| Crystal | Symmetry | Case | lab value | Theory | Remark | Result |
|---|---|---|---|---|---|---|
| ordered Ge0.3Si0.7 | Cm | - | Ge0.3Si0.7 (alloy, amorphous): optical gap 1.5 eV (film, hydrogenated (a-Si1-xGex:H)) | PBEsol | - | calculated width of the largest electronic gap close to E_F 0.319 eV; calculated gap between the highest occupied and lowest unoccupied levels 0.319 eV |
| La2O3 | P6/mmm | - | La2O3 (P-3m1): band gap 5.5 eV | PBE | - | calculated width of the largest electronic gap close to E_F 1.622 eV; calculated gap between the highest occupied and lowest unoccupied levels 1.622 eV |
| ZnIn2Se4 | I-4 | under -1% of biaxial strain in the (001) plane | unstrained ZnIn2Se4 (I-4): band gap 1.82 eV | LAK | - | calculated width of the largest electronic gap close to E_F 1.716 eV; calculated gap between the highest occupied and lowest unoccupied levels 1.716 eV |
| SiGe5N8 | Pm | - | - | HSE06@PBE | - | calculated width of the largest electronic gap close to E_F 4.051 eV; calculated gap between the highest occupied and lowest unoccupied levels 4.051 eV |
| SnPb5S4Se2 | P2/m | - | - | HSE06 | - | calculated width of the largest electronic gap close to E_F 0.261 eV; calculated gap between the highest occupied and lowest unoccupied levels 0.261 eV |
| GaAl3As4 | P1 | neutral Ga vacancy, 32-atom cell | undoped Ga0.25Al0.75As (alloy, F-43m): band gap 2.0 eV (300 K, indirect, Schottky barrier photoresponse) | PBEsol | - | calculated width of the largest electronic gap close to E_F 1.141 eV; calculated gap between the highest occupied and lowest unoccupied levels 0.000 eV |
| ordered Hf0.5Zr0.5S2 | P-3m1 | substitutional Cl impurity at the S site (ClS) (next to 3 Zr), 1 out of 16 | - | rev-vdW-DF2 | - | calculated width of the largest electronic gap close to E_F 0.774 eV; calculated gap between the highest occupied and lowest unoccupied levels 0.000 eV |
| ordered Ga0.25Al0.75P0.75As0.25 | Cm | -1% biaxial strain in the (001) plane, indexed on the ordered cell | - | LDA | - | calculated width of the largest electronic gap close to E_F 1.235 eV; calculated gap between the highest occupied and lowest unoccupied levels 1.235 eV |
| scheelite-type ZrGeO4 | - | neutral vacant O site (VO), supercell size: 24 atoms | - | HSE06@PBE | - | calculated width of the largest electronic gap close to E_F 3.889 eV; calculated gap between the highest occupied and lowest unoccupied levels 3.889 eV |
| ZB InP | - | - | band gap 1.35 eV (cubic (-43m)) | RPBE+D3 | - | calculated width of the largest electronic gap close to E_F 0.809 eV; calculated gap between the highest occupied and lowest unoccupied levels 0.809 eV |
| Rb3TaO8 | I-42m | - | - | PBE | - | calculated width of the largest electronic gap close to E_F 3.552 eV; calculated gap between the highest occupied and lowest unoccupied levels 3.552 eV |
| ordered GaSe0.625S0.375 | P3m1 | substitutional Te impurity at the S site (TeS) (site 3 of 3), 1 out of 9 | - | LDA | - | calculated width of the largest electronic gap close to E_F 0.702 eV; calculated gap between the highest occupied and lowest unoccupied levels 0.702 eV |
| HfPtSi | F-43m | neutral vacant Pt site (VPt), supercell size: 24 atoms | - | PBE0 | - | calculated width of the largest electronic gap close to E_F 1.537 eV; calculated gap between the highest occupied and lowest unoccupied levels 1.537 eV |
| ordered HfSn0.5Ge0.5O4 | Immm | substitutional Sc impurity at the Hf site (ScHf), 1 out of 6 | - | r2SCAN | - | calculated width of the largest electronic gap close to E_F 2.810 eV; calculated gap between the highest occupied and lowest unoccupied levels 0.000 eV |
| LaYAl2O6 | Imm2 | - | - | PBE0@PBE | - | calculated width of the largest electronic gap close to E_F 6.723 eV; calculated gap between the highest occupied and lowest unoccupied levels 6.723 eV |
| K2NaGaAs2 | C2/c | Ti substituting for Ga, 1 in 4 | - | r2SCAN | doubtful | calculated width of the largest electronic gap close to E_F 1.188 eV |